We ran MACE-MPA-0 (machine-learned potential) on MoIrAu (P21/m) (on the lattice of MoIrNi) and found that its shear modulus (Hill average) is 183.3 GPa, its Young's modulus (Hill average) is 494.7 GPa, its Poisson's ratio (Hill average) is 0.349, its longitudinal speed of sound in a polycrystal is 6.337 km/s, its transverse speed of sound in a polycrystal is 3.052 km/s and its elastic Debye temperature is 427.5 K.
When InLaMg2Si (I4mm, No. 107) is calculated with PET-MAD-S 1.6 (machine-learned potential), the shear modulus (Hill average) is 37.65 GPa, the Young's modulus (Hill average) is 93.73 GPa, the elastic constant C11 is 103.0 GPa, the elastic constant C12 is 45.72 GPa, the elastic constant C13 is 37.34 GPa and the elastic constant C33 is 104.2 GPa.
We ran SevenNet-0+D3(BJ) (machine-learned potential) on Ca5N2SeS (Cm, No. 8) and found that its shear modulus (Hill average) is 29.91 GPa, its Young's modulus (Hill average) is 77.04 GPa, its Poisson's ratio (Hill average) is 0.288, its longitudinal speed of sound in a polycrystal is 5.786 km/s, its transverse speed of sound in a polycrystal is 3.159 km/s and its elastic Debye temperature is 380.8 K.
We ran PBEsol on Cs3Ag2I (P4/mmm) and found that its shear modulus (Hill average) is 6.55 GPa, its Young's modulus (Hill average) is 16.20 GPa, its elastic constant C11 is 18.60 GPa, its elastic constant C12 is 6.64 GPa and its elastic constant C13 is 6.87 GPa.
When MoSnNa2N4 (I-4, No. 82) is calculated with r2SCAN, the shear modulus (Hill average) is 34.55 GPa, the Young's modulus (Hill average) is 89.59 GPa, the elastic constant C11 is 122.2 GPa, the elastic constant C12 is 39.53 GPa and the elastic constant C13 is 62.00 GPa.
When SnAlTi4 (P-6m2, No. 187) is calculated with SevenNet-0 (machine-learned potential), the shear modulus (Hill average) is 19.34 GPa, the Young's modulus (Hill average) is 54.87 GPa, the elastic constant C11 is 138.4 GPa, the elastic constant C12 is 114.7 GPa, the elastic constant C13 is 78.60 GPa and the elastic constant C33 is 188.1 GPa.
We ran r2SCAN on ScHgCsCl6 (P312, No. 149) and found that its shear modulus (Hill average) is 4.65 GPa, its Young's modulus (Hill average) is 12.74 GPa, its elastic constant C11 is 28.51 GPa, its elastic constant C12 is 17.19 GPa and its elastic constant C13 is 12.18 GPa.
When MoPt12 (Im-3) is calculated with PET-OMat-S (machine-learned potential), the shear modulus (Hill average) is 50.62 GPa, the Young's modulus (Hill average) is 141.2 GPa, the elastic constant C11 is 289.8 GPa, the elastic constant C12 is 190.1 GPa, the elastic constant C44 is 51.15 GPa and the Poisson's ratio (Hill average) is 0.395.
When CuAu3 (P63/mmc, No. 194) is calculated with EAM (force field), the shear modulus (Hill average) is 16.07 GPa, the Young's modulus (Hill average) is 46.92 GPa, the energy relative to the Pm-3m structure is 1.24 meV/atom, the Poisson's ratio (Hill average) is 0.460, the longitudinal speed of sound in a polycrystal is 3.480 km/s and the transverse speed of sound in a polycrystal is 0.950 km/s.
We ran PBEsol on MgGeO3 (Pnma, No. 62) (at the lattice parameters of MgSiO3) and found that its shear modulus (Hill average) is 156.3 GPa, its Young's modulus (Hill average) is 404.7 GPa, its Poisson's ratio (Hill average) is 0.295, its longitudinal speed of sound in a polycrystal is 9.562 km/s and its transverse speed of sound in a polycrystal is 5.156 km/s. In experiments on unstrained MgGeO3 (ilmenite structure, R-3), the longitudinal speed of sound is 7.97 km/s (polycrystal) and the transverse speed of sound is 4.21 km/s (polycrystal).
When Y2NOCl (P3m1, No. 156) is calculated with r2SCAN, the shear modulus (Hill average) is 38.71 GPa, the Young's modulus (Hill average) is 100.8 GPa, the elastic constant C11 is 174.3 GPa, the elastic constant C12 is 95.83 GPa and the elastic constant C13 is 38.51 GPa.
We ran r2SCAN+D3(BJ) on HfH2S2 (C2/m, No. 12) and found that its shear modulus (Hill average) is 14.83 GPa, its Young's modulus (Hill average) is 35.81 GPa and its Poisson's ratio (Hill average) is 0.208.
When KPb2F5 (I4/mmm) is calculated with rev-vdW-DF2, the shear modulus (Hill average) is 17.18 GPa, the Young's modulus (Hill average) is 42.88 GPa, the elastic constant C11 is 93.54 GPa, the elastic constant C12 is 25.66 GPa and the elastic constant C13 is 8.14 GPa.
We ran PBEsol on GaRh3C (Pm-3m, No. 221) and found that its shear modulus (Hill average) is 85.75 GPa, its Young's modulus (Hill average) is 230.7 GPa, its elastic constant C11 is 412.2 GPa, its elastic constant C12 is 166.1 GPa, its elastic constant C44 is 67.11 GPa and its Poisson's ratio (Hill average) is 0.345.
When Cu3P2O8 (P-1, No. 2) is calculated with r2SCAN (remark: not the ground state), the shear modulus (Hill average) is 48.50 GPa, the Young's modulus (Hill average) is 120.8 GPa, the largest spin moment on one atom is 0.738 μB, the Poisson's ratio (Hill average) is 0.245, the longitudinal speed of sound in a polycrystal is 5.685 km/s and the transverse speed of sound in a polycrystal is 3.302 km/s. In experiments on it, the ordered moment is 0.68 μB (for Cu).
We ran PET-MAD-S 1.6 (machine-learned potential) on W5NbMo2 (Cmmm, No. 65) (at the lattice parameters of Ta2NbW5) and found that its shear modulus (Hill average) is 91.76 GPa, its Young's modulus (Hill average) is 236.8 GPa, its Poisson's ratio (Hill average) is 0.290, its longitudinal speed of sound in a polycrystal is 4.547 km/s, its transverse speed of sound in a polycrystal is 2.473 km/s and its elastic Debye temperature is 321.6 K.